Computed values

Compound	Symmetry	Case	Method	Remark	Result	expt.
VNbO5	Pnma, orthorhombic	-	HSE06	-	computed widest gap near the Fermi level 3.268 eV; computed gap between filled and empty levels 3.268 eV	-
Ga4NAs2Sb	I-4, tetragonal	Te replacing Sb, 1 in 4	HSE06	-	computed widest gap near the Fermi level 0.265 eV; computed gap between filled and empty levels 0.000 eV	-
Mg12W6O29N	Cm	-	HSE06	-	computed widest gap near the Fermi level 3.060 eV; computed gap between filled and empty levels 3.060 eV; largest spin moment on one atom 0.653 μB	-
AlInZnTe4	I-4, tetragonal	Hf replacing In, 1 in 5	CAM-B3LYP	doubtful	computed widest gap near the Fermi level 3.185 eV; computed gap between filled and empty levels 3.185 eV	-
CuYS2	Pnma, orthorhombic	As replacing S (4-fold site), 1 in 16	HSE06	-	computed widest gap near the Fermi level 1.831 eV; computed gap between filled and empty levels 0.000 eV	-
CaC4O4	I4_1/amd, tetragonal	neutral C monovacancy (2-fold site), 36-atom cell	HSE06	-	computed widest gap near the Fermi level 3.160 eV; computed gap between filled and empty levels 3.160 eV; net spin moment of the cell 2 μB; largest spin moment on one atom 0.700 μB	-
8H-ZnS	-	Nb replacing Zn (site 2 of 4), 1 in 24	HSE06	doubtful: the moment doesn't fit the electron count, so bands are partly filled on this k-mesh	computed widest gap near the Fermi level 1.266 eV; computed gap between filled and empty levels 0.000 eV; net spin moment of the cell 1.5 μB; largest spin moment on one atom 1.023 μB	undoped ZnS (8H, P63mc): band gap 3.83 eV
alpha-V2Zn3O8	-	-	HSE06	-	computed widest gap near the Fermi level 4.314 eV; computed gap between filled and empty levels 4.314 eV	band gap 2.96 eV (powder, UV-vis absorption edge with integrating sphere)